First-principles data

cubic HgInNiRh (F4̄3m), on the lattice of MgRhNiIn | r2SCAN meta-GGA | net magnetic moment 0.00 μB per atom
rhombohedral P₂ScY (R3̄m) | HSE06 hybrid DFT | density of states within about 0.2 eV of the Fermi level 0.066 states/eV per atom
orthorhombic Al₄NPSb₂ (Amm2) | HSE06 hybrid DFT (remark: without LO-TO splitting) | highest zone-center phonon frequency 549 cm⁻¹
AgScSnO4 (I-4) | DD-RSH-CAM+SOC | calculated band gap 4.81 eV
tetragonal Ag₂BeSe₄Sn (I4̄) | r2SCAN+D3(BJ) | calculated band gap 0.87 eV
orthorhombic K₃LiO₂Rb₂Te (Pmm2) | r2SCAN meta-GGA | formation energy -1.28 eV per atom
tetragonal AsCaNi₄P₂ (P4/mmm) | MS-B86bl | formation energy -0.58 eV per atom
SrCuAsF (P4/nmm), +3.38% shear strain between [100] and [001] | SevenNet-0 (machine-learned potential) | energy relative to the unstrained cell 1.603 meV/atom | shear stress 0.814 GPa
Nb4Ni (Fmmm) | DFT (PBEsol) | elastic Debye temperature 339.4 K
WO2 (Fm-3m) | SOGGA | volume 9.7 Å³ per atom [experimental value: WO2 (P21/c): volume 11.09 Å³/atom (diffraction)]
orthorhombic ordered BeCdSe₀.₅Te₁.₅ (Amm2) | PET-OMat-S (machine-learned potential) | bulk modulus 46 GPa
orthorhombic B₄VZr₂ (Immm) | r2SCAN+rVV10 | density of states within about 0.2 eV of the Fermi level 0.410 states/eV per atom
BaTa2O6 (C2/m) | r2SCAN meta-GGA | calculated band gap 4.52 eV [experimental value: BaTa2O6 (orthorhombic): band gap 4.1 eV]
HfZrO4 (I-4m2), at 2.5 GPa | DD-r2SCANH | calculated band gap 6.71 eV
cubic AsNbRu (F4̄3m) | DFT-LDA | lowest optical phonon at the zone centre (negative if imaginary) 206.1 cm⁻¹
Li4OCl2 (I4/mmm) | r2SCAN meta-GGA | lowest optical phonon at the zone centre (negative if imaginary) 125.0 cm⁻¹ | mean electronic relative permittivity 2.871 | long-wavelength refractive index (mean over directions) 1.694 | birefringence (extraordinary less ordinary index) -0.004
tetragonal ordered Ca₄Sn₀.₅Ge₀.₅P (I4/mmm), at 3 GPa | HSEsol (remark: without LO-TO splitting) | highest zone-center phonon frequency 250 cm⁻¹
D03 AlFe₃, +2% biaxial strain in the (001) plane | WC | net magnetic moment 1.54 μB per atom [experimental value: unstrained AlFe3 (Fm-3m): saturation moment per atom 1.3 μB]
Al4Te3S (Cm) | PET-MAD-S 1.6+D3(BJ) (machine-learned potential) | volume 29.0 Å³ per atom
trigonal Al₂As₃Ga (P3m1), on the lattice of InAl2As3 | DFT (PBEsol) | calculated band gap 0.61 eV
cubic CoCuZnZr (F4̄3m) | PBEsol+SOC | density of states within about 0.2 eV of the Fermi level 0.853 states/eV per atom | largest spin moment on one atom 0.420 μB | largest orbital moment on one atom, in size 0.028 μB
zinc-blende BeSe, +2.4% biaxial strain in the (111) plane | DFT (PBEsol) | lowest optical phonon at the zone centre (negative if imaginary) 477.3 cm⁻¹
monoclinic ordered MoSSe₀.₅Te₀.₅ (Cm), +2% biaxial strain in the (100) plane | SG4 | calculated band gap 0.45 eV
tetragonal InPPt₅ (P4/mmm) | SCAN | density of states within about 0.2 eV of the Fermi level 0.190 states/eV per atom
ZrTiHf2O8 (Immm) | DFT (PBEsol) | volume 12.0 Å³ per atom
SrLaPSe (R3m) | DFT (PBEsol) (remark: doubtful) | mean electronic relative permittivity 9.022 | long-wavelength refractive index (mean over directions) 3.004
tetragonal AsB₂P (P4̄m2), 2 + 2 superlattice | r2SCAN meta-GGA | density 4.185 g/cm³ | mean distance to the nearest neighbour 2.007 Å | lattice constant a 3.294 Å | lattice constant c 9.326 Å | mean distance from P to its 4 nearest neighbours 1.989 Å | mean distance from As to its 4 nearest neighbours 2.048 Å
tetragonal AuKS₂ (P4/mbm) | r2SCAN meta-GGA | lowest optical phonon at the zone centre (negative if imaginary) 24.64 cm⁻¹ | mean lattice thermal conductivity at 300 K 4.224 W/(m K) | lattice thermal conductivity across the c axis at 300 K 0.996 W/(m K) | lattice thermal conductivity along the c axis at 300 K 10.68 W/(m K) | mean lattice thermal conductivity at 300 K with a single isotope of each element 4.270 W/(m K)
La3AlC (Pm-3m) | LDA (VWN) | calculated band gap 0.00 eV
tetragonal CuGaScTi (P4mm) | LAK | formation energy -0.32 eV per atom
monoclinic Ga₂Te₃ (Cc) | PET-OMat-S (machine-learned potential) | formation energy -0.32 eV per atom [experimental value: Ga2Te3 (F-43m): formation enthalpy -193 kJ/mol (298 K, calorimetry)]
tetragonal CrNi₈V (P4/m), +2.4% biaxial strain in the (001) plane, other dimensions held | r2SCAN meta-GGA | lowest optical phonon at the zone centre (negative if imaginary) 143.4 cm⁻¹